DFT results

1. Cd2Ge2SbP3 (C2, no. 5), compare: mixture: RPBE volume V from the Hammer–Hansen–Nørskov functional (RPBE) 26.06 Å3/atom, RPBE formation energy -0.062 eV per atom
2. Lu2Mo4O15 (P21/c), interstitial S: the study of a defect (r2SCAN, against HSE06's band edges) defect formation energy E_f (E_F at midgap, most favorable chemical potentials) 3.11 eV, interstitial E_f at E_F = E_g/2 (elemental chemical potential) 1.84 eV
3. keatite (silica), pH: 7: a Pourbaix diagram (r2SCAN, with tabulated energies of ions and oxides) aqueous decomposition free energy ΔG_pbx at 1.23 V and pH 7 0.05 eV per atom, mole fraction of constituent elements other than O and H leached or evolved as gas at 1.23 V, pH 7 100 %, Pilling–Bedworth ratio for the O-containing solids formed at pH 7 and 1.23 V 0.0
4. AuO (C2/m, no. 12), selenium in an interstitial position (Se_i): the study of a defect (r2SCAN+rVV10, against HSE06's band edges) defect formation energy E_f (E_F at midgap, most favorable chemical potentials) 3.40 eV, interstitial E_f at E_F = E_g/2 (elemental chemical potential) 1.61 eV
5. titanium monosilicide (Fm-3m, no. 225), no spin: r2SCAN formation enthalpy -0.46 eV per atom; vs expt.: TiSi (Pnma): formation enthalpy = -0.824 eV/atom
6. SnTi3Nd4O14 (R-3m, no. 166): an optimally tuned hybrid (PBE-based) (remark: 4f levels left out) calculated smallest vertical gap minus fundamental gap at the optimally tuned hybrid level 0.00 eV, tuned amount of Fock exchange in the short range 21.8 %, spread of the Wannier function used for tuning 1.32 Å²
7. BaSr3O4 (Pm-3m), K on Sr's site: the study of a defect (r2SCAN, against HSE06's band edges, with one trapped carrier's self-interaction removed) defect formation energy E_f (E_F at midgap, most favorable chemical potentials) -1.16 eV, defect formation energy at mid-gap on the lowest-energy site under the most favorable growth conditions -1.16 eV
8. Ni2BaSb2 (C2/m, no. 12): r2SCAN bulk modulus K 53 GPa